First-principles data

According to HSE06@PBE, a freestanding sheet of monoclinic Ge$_{2}$SSe (P2$_{1}$/m) (1L) has an EA of 3.10 eV.

At the PBE+D3 level, the (100) surface of In5As4Sb (I-4m2) (6.6 Å film) shows an EA of 4.36 eV.

At the LDA level, a freestanding sheet of rhombohedral tin hafnium oxide (SnHfO$_{3}$) (R$\bar{3}$) (1L) shows an EA of 2.19 eV.

According to r2SCAN+D4, a freestanding sheet of alpha-HgI$_{2}$ (P4$_{2}$/nmc) (2-layer stack) has an EA of 4.46 eV.

According to HSE06@PBE, a freestanding sheet of orthorhombic GeS (Pnma) (1L) has an EA of 3.02 eV. Measurements on GeS (Pnma) find an electron affinity of 4.11 eV (photoemission ionisation energy minus band gap).

At the HSE06@PBE level, matlockite-type BaHCl (100) (8.7 Å slab) shows an EA of 0.95 eV.

At the LDA level, a freestanding sheet of monoclinic Sn$_{4}$S$_{5}$Se$_{3}$ (Pm) (2-layer stack) (remark: doubtful) shows an EA of 5.47 eV.

At the TPSS level, a sheet of GaSe shows an EA of 3.53 eV.

According to r2SCAN+D3(BJ), monoclinic CdSbS$_{2}$Br (010) (C2/m) (5.9 Å slab) has an EA of 4.67 eV.

According to PBEsol, a freestanding sheet of BaBrI (remark: doubtful) has an EA of 2.72 eV.

At the PBE level, the (11-20) surface of GeSiCSn (R3m) (3.8 Å film) shows an EA of 4.02 eV.

According to r2SCAN+D3(BJ), a freestanding sheet of rhombohedral Ga$_{2}$TeSe (R3m) (2-layer stack) (remark: doubtful) has an EA of 3.71 eV.

At the LDA level, a freestanding sheet of platinum selenide (PtSe$_{2}$) shows an EA of 4.59 eV.

According to LDA, a freestanding sheet of In$_{3}$Sb$_{3}$SeS$_{5}$Te$_{3}$ (remark: doubtful) has an EA of 5.38 eV.

According to HSE06@PBE, monoclinic Mg$_{3}$Zn$_{3}$SSe$_{5}$ (010) (Cm) (12.3 Å slab) has an EA of 3.62 eV.

At the LDA level, a (010) thin film of SiO$_{2}$ (about 9 Å thick, with sulfur in place of the outermost oxygen) shows an EA of 5.35 eV.